MoTiSi (space group P4/nmm)
functional: HISS
volume: 15.1 Å³/atom

AgGaSe2 (space group P-4m2), +1.6% uniaxial strain along [110]
functional: LAK
volume: 26.3 Å³/atom
experiment: unstrained AgGaSe2 (I-42d): volume = 24.42 Å³/atom (diffraction)

Pt4Nb (space group I4/m)
functional: MS0
volume: 15.1 Å³/atom

Cu2AuMg (space group I4/mmm)
functional: TPSS
volume: 14.5 Å³/atom

Cu2Cs2Cl2IBr (space group Amm2)
functional: BEEF-vdW
volume: 34.6 Å³/atom

beta-MoGe2 (space group I4/mmm)
functional: optB88-vdW
volume: 16.0 Å³/atom
experiment: MoGe2 (Pnma): volume = 15.65 Å³/atom (diffraction)

Pd2CaP4 (space group I4/mmm)
functional: WC
volume: 18.8 Å³/atom

MgGa2Te4 (space group R-3m)
functional: rVV10
volume: 32.0 Å³/atom

Ta3W2Ru (space group Cmm2)
functional: optB88-vdW
volume: 16.7 Å³/atom

SrH2PbO2BrCl (space group Cm)
functional: AM05
volume: 18.8 Å³/atom

HfZn2O4 (space group Cmmm)
functional: MACE-MPA-0 (machine-learned potential)
volume: 12.3 Å³/atom

C2V3Mo (space group P-3m1)
functional: GGA-PBEsol
volume: 11.0 Å³/atom

Ba4Ge3O10 (space group I4/mmm), +1.5% uniaxial strain along [110]
functional: optPBE-vdW
volume: 13.8 Å³/atom

ordered In0.75Al0.25Sb (space group R3m)
functional: HSE
volume: 33.6 Å³/atom

ZrTaSnSe6 (space group P3m1)
functional: optB88-vdW
volume: 25.5 Å³/atom

NiB (space group Cmcm)
functional: TM
volume: 7.8 Å³/atom
experiment: volume = 8.02 Å³/atom (diffraction)

Hf4AgCu (space group P4/mmm)
functional: TM
volume: 19.1 Å³/atom

V2Zr3CN4 (space group P3m1)
functional: PET-OMat-S (machine-learned potential)
volume: 11.0 Å³/atom

Sc2NiSiO6 (space group R-3)
functional: GGA-PBEsol
volume: 9.7 Å³/atom

Zn3Mg2S4Se (space group Imm2)
functional: r²SCAN
volume: 21.4 Å³/atom

Rh10SnPb (space group C2/m), +2% uniaxial strain along [100]
functional: DFT-LDA
volume: 14.4 Å³/atom

Ag2ZnSiO4 (space group Pc), +1% uniaxial strain along [001]
functional: PET-MAD-S 1.6 (machine-learned potential)
volume: 13.0 Å³/atom
experiment: unstrained Ag2ZnSiO4 (Pc): volume = 12.98 Å³/atom (diffraction)

In3Ga3As2Bi4 (space group Pmm2)
functional: r²SCAN
volume: 31.8 Å³/atom

Ag3WO3F3 (space group R3)
functional: r²SCAN
volume: 14.0 Å³/atom

InLi2O2F (space group P-3m1)
functional: LAK
volume: 10.3 Å³/atom

In3GaP3Sb (space group Cm)
functional: MS-B86bl
volume: 26.9 Å³/atom

Mn8FeCoGa2 (space group P-1)
functional: GGA-PBEsol
remark: doubtful
volume: 11.2 Å³/atom

La4LuSc3O12 (space group P-1)
functional: GGA-PBEsol
volume: 13.4 Å³/atom

LiCsTeBrCl5 (space group P1)
functional: GGA-PBEsol
volume: 33.1 Å³/atom

Pt10RhIr (space group I4/mmm), +3% biaxial strain in the (001) plane
functional: r²SCAN
volume: 15.3 Å³/atom

Zn2SrSi2N (space group Fmmm)
functional: GGA-PBEsol
volume: 16.8 Å³/atom

Mo2TiHfN4 (space group P2/m)
functional: GGA-PBEsol
volume: 10.2 Å³/atom